At the HSE06 level, ZrAuZn (#38) shows a theoretical electronic band gap of 0.0 eV.
At the PET-OMat-S (machine-learned potential) level, ZnAlSbTe (#160) shows a bulk modulus of 46 GPa.
At the MACE-MPA-0 (machine-learned potential) level, Lu2AgC (#166) shows a bulk modulus of 76 GPa.
According to LDA, Ir2NiSi6 (P-3m1) has a density of states within about 0.2 eV of the Fermi energy of 0.240 states/eV per atom.
At the WC level, Zn2InPN4 (#31) shows a me* of 0.26 m_0.
According to r2SCAN, paramontroseite vanadium dioxide (-2% (001) biaxial strain) has a density of states within about 0.4 eV of the Fermi energy of 0.375 states/eV per atom, a spin polarization near the Fermi level of 99.88 %, a largest single-site spin moment (m_max) of 0.902 Bohr magnetons, a strain energy Es of 5.460 meV per atom and a direction-averaged in-plane stress σip (positive for tension) of -4.451 GPa.
At the HISS level, MoNi (#51) shows a density of states within about 0.2 eV of the Fermi energy of 0.554 states/eV per atom and a Fermi velocity averaged over the Fermi surface of 4.620 10⁵ m/s.
At the r2SCAN level, CsNaOsO4 (#82) shows a static k value of 4.
In experiments on unstrained Co2FeAl (Fm-3m), the saturation moment per atom is 1.32 μB (low temperature compared to Tc, SQUID magnetometry). At the LDA level, Co2FeAl (#225) ([111] axis strained uniaxially by +1.5%) shows a magnetic moment of 1.2 μ_B/atom.
At the r²SCAN-L level, KRuO3 (#123) shows a theoretical electronic band gap of 0.0 eV.
At the HSE06+D3(BJ) level, 3R-MoS2 (R3m) (+2% uniaxial strain along [0001]) shows a theoretical electronic band gap of 1.5 eV.
According to TASK, Li4AuBr5 (#160) has a me* of 0.68 m_0.
At the r2SCAN level, KAuP2 (#8) shows an enthalpy of formation of -0.4 eV/atom.
At the PBEsol level, VNbP2 (Pmc21) shows a min. optical phonon freq. at Γ (imag. as negative) of 161.9 cm⁻¹.
In the lab, HfSe2 (1T) at ambient pressure shows a band gap of 1.1 eV (indirect). At the MS-B86bl level, hafnium diselenide (#166) (P = 2 GPa) shows a theoretical electronic band gap of 0.3 eV.
When unstrained BaTiO3 (R3m) is measured, the volume is 12.83 Å³/atom (diffraction). According to PBEsol, rhombohedral BaTiO3 (R3m) (+1.5% uniaxial strain along [11-20]) has an atomic volume of 13 A^3/atom.